Task: estimate the HSE06 result for rhombohedral TaLiN₂ (R3̄m).
Answer: theoretical band gap 2.04 eV

Q: What does HSE06 give for Hg2ICl (I4mm)?
A: The theoretical band gap is 2.68 eV.

Measurements on Al2O3 (α (sapphire), R-3c) find a band gap of 8.8 eV.
Q: What does HSE06 give for Al2O3 (P-3m1)?
A: The theoretical band gap is 6.52 eV.

Task: estimate the HSE06 result for cubic ScNaO₂ (Fd3̄m).
Answer: theoretical band gap 5.36 eV

Q: What does r²SCAN give for monoclinic NaOH·H₂O (Cc)?
A: The theoretical band gap is 4.75 eV.

Experiment gives ScTlS2 (P63/mmc) a band gap of 1.51 eV (optical).
Q: What does HSE06 give for rhombohedral ScTlS₂ (R3̄m)?
A: The theoretical band gap is 1.28 eV.

Task: estimate the r²SCAN result for rhombohedral TlLi₆Te (R3̄m).
Answer: theoretical band gap 0.00 eV

Q: What does r²SCAN give for rhombohedral InTlRh₃Se₂ (R3̄m)?
A: The theoretical band gap is 0.00 eV.

Q: What does DD-r2SCANH with spin-orbit coupling give for orthorhombic NbBaKO₄ (Cmc2₁)?
A: The theoretical band gap is 4.41 eV.

Task: estimate the HSE06 result for monoclinic cesium pyrosulfate (C2).
Answer: theoretical band gap 6.88 eV

Task: estimate the DD-RSH-CAM with spin-orbit coupling result for rhombohedral CdAgTeI (R3m).
Answer: theoretical band gap 2.19 eV

Q: What does HSE06 give for cubic LaCs₂IO₆ (Fm3̄m)?
A: The theoretical band gap is 4.12 eV.